{"compound": "InSb", "method": "r2SCAN", "average volume per atom [Å³ per atom]": 35.3, "observed": "volume 34.12 Å³/atom (diffraction)"}
{"compound": "alpha-PbO2-type GeO₂", "system": "(001) surface, 7.3 Å thick", "method": "PBEsol", "ionisation energy [eV]": 7.36}
{"compound": "HfVTi2Si8", "space_group": "Cm", "method": "revPBE", "average DOS within approximately ±0.4 eV of the Fermi level [states/eV per atom]": 0.386}
{"compound": "ZrTa2Si9C12", "space_group": "P31m", "method": "PBE", "average DOS within approximately ±0.4 eV of the Fermi level [states/eV per atom]": 0.230}
{"compound": "FeNiB2", "space_group": "Amm2", "system": "(010) surface, 5.8 Å film", "method": "PBE", "surface energy [J/m²]": 2.85}
{"compound": "LiGaAsI", "space_group": "R3m, No. 160", "method": "HSE06@PBE", "calculated largest gap near E_F [eV]": 1.226, "calculated HOMO-LUMO gap [eV]": 1.226}
{"compound": "SnPtS₄", "system": "two-dimensional structure", "method": "PBE", "EA [eV]": 4.79}
{"compound": "MgCd2Te3", "space_group": "P3m1", "system": "(11-20) surface, 7.0 Å film", "method": "PBE+D3(BJ)", "ionisation energy [eV]": 5.41}